First-principles data

[DFT (PBEsol)] Cs2NiF5 (P4/mmm) (remark: doubtful): hole mass (harmonic mean over directions) = 0.852 m_e
[DFT (LDA)] In2GeF4 (I4/mmm): energy of formation = -1.92 eV per atom
[PET-MAD-S 1.6+D3(BJ) (machine-learned potential)] Al7P2As3Sb2 (R3m): energy of formation = -0.47 eV per atom
[r2SCAN+rVV10] Zn4Au5Pd (Cmmm): energy of formation = -0.27 eV per atom
[rSCAN] Cu4Au3Si (P4/mmm), at 9 GPa: computed band gap = 0.00 eV
[rMS-RPBEl] VMg2O3 (C2/m) (remark: doubtful: it includes the strain energy of another functional's geometry): energy of formation = -2.32 eV per atom
[rVV10] C6H14N2 (P21/c), +1.5% biaxial strain in the (001) plane: volume = 7.6 Å³ per atom [experiment: unstrained C6H14N2 (P21/c): volume = 8.56 Å³/atom (170 K, diffraction)]
[DFT (r2SCAN)] Ag2CuPS4 (Ama2): volume = 19.8 Å³ per atom
[PET-OMat-S (machine-learned potential)] Ga4V5 (I4/mmm): lowest optical phonon at the zone centre (negative if imaginary) = 106.0 cm⁻¹
[DFT (r2SCAN)] W3VTa2 (P4/mmm): energy of formation = -0.06 eV per atom
[DFT (PBEsol)] InHgO (Cmme): energy of formation = -0.17 eV per atom
[DFT (PBEsol)] CoNiAl5 (R3m): density of states within about 0.2 eV of the Fermi level = 0.458 states/eV per atom, spin polarisation near the Fermi level = -8.03 %, largest spin moment on one atom = 0.514 μB
[HSE06+BSE] TaZrScO6 (P42nm): binding energy of the lowest direct exciton = 0.457 eV, refractive index at 589 nm with excitons = 2.286
[hybrid DFT (HSE06)] Pb4AuP2 (C2/m): computed band gap = 0.00 eV
[DFT (r2SCAN)] BaCaZrTiO6 (P4mm) (remark: doubtful): hole mass (harmonic mean over directions) = 1.679 m_e
[rev-vdW-DF2] CuAs2O4 (P42/mbc): net moment = 0.14 μB per atom [experiment: saturation moment per atom = 0.15 μB (tetragonal trippkeite (schafarzikite type), 1.85 K, SQUID magnetization)]
[WC] ScCsS2 (R-3m): hole mass (harmonic mean over directions) = 0.498 m_e
[PBEsol+DMFT] Al3PtFe2 (P4/mmm), -2% uniaxial strain along [100]: largest lasting moment of a d shell in the paramagnet = 0.350 μB, largest instantaneous moment of a d shell = 1.643 μB, mass enhancement of the quasiparticles = 1.451
[DFT (LDA)] AgAlTiSe4 (I-4): energy of formation = -0.67 eV per atom
[DFT (LDA)] ZnRh4Zr2Ti (R-3m) (remark: doubtful: it includes the strain energy of another functional's geometry): energy of formation = -0.76 eV per atom
[PET-OMAD-S (machine-learned potential)] Mo5Al2 (C2/m): shear modulus (Hill average) = 81.23 GPa, Young's modulus (Hill average) = 215.3 GPa, Poisson's ratio (Hill average) = 0.325, longitudinal speed of sound in a polycrystal = 6.119 km/s, transverse speed of sound in a polycrystal = 3.115 km/s, elastic Debye temperature = 420.2 K
[DFT (r2SCAN)] Al2Co3Si (P4/mmm), spins alternating (110) planes: density of states within about 0.4 eV of the Fermi level = 0.500 states/eV per atom, largest spin moment on one atom = 0.711 μB, energy relative to the ferromagnetic start = 62.55 meV per Co atom
[MACE-MPA-0 (machine-learned potential)] NbPt2Al5 (I4/mmm) (remark: without LO-TO splitting): top optical phonon = 322 cm⁻¹
[DFT (PBEsol)] Fe3Co4Ni5 (Pmm2): density of states within about 0.4 eV of the Fermi level = 0.916 states/eV per atom, spin polarisation near the Fermi level = -40.64 %, largest spin moment on one atom = 2.686 μB
[DFT (PBEsol)] BiYO4 (I41/amd), -2.4% biaxial strain in the (001) plane, other dimensions held: hole mass (harmonic mean over directions) = 0.651 m_e, energy relative to the unstrained cell = 15.09 meV/atom, mean in-plane stress, positive in tension = -6.526 GPa
[DFT (r2SCAN)] AlNi2Nb (P4/mmm), on the lattice of NbPd2Al: density of states within about 0.2 eV of the Fermi level = 0.844 states/eV per atom, mean Fermi velocity = 3.761 10⁵ m/s, shear modulus (Hill average) = 50.81 GPa, Young's modulus (Hill average) = 127.6 GPa, elastic constant C11 = 161.2 GPa, elastic constant C12 = 51.45 GPa
[SevenNet-0 (machine-learned potential)] Ga6Al2Y (P6/mmm): shear modulus (Hill average) = 7.86 GPa, Young's modulus (Hill average) = 22.62 GPa, elastic constant C11 = 77.48 GPa, elastic constant C12 = 67.80 GPa, elastic constant C13 = 47.42 GPa, elastic constant C33 = 72.58 GPa
[DFT (LDA)] CuNi5 (P-6m2), +1.5% biaxial strain in the (0001) plane: volume = 10.4 Å³ per atom
[MACE-MPA-0 (machine-learned potential)] In3Cd2ZnTa (C2/m): bulk modulus = 78 GPa
[DFT (LDA)] Ti2ScB6 (P6/mmm), on the lattice of ScV2B6: density of states within about 0.4 eV of the Fermi level = 0.189 states/eV per atom
[DFT (PBEsol)] WCo2Si3 (P-4m2): energy of formation = -0.44 eV per atom
[WC] TiNa2N2 (P-3m1): density of states within about 0.2 eV of the Fermi level = 0.246 states/eV per atom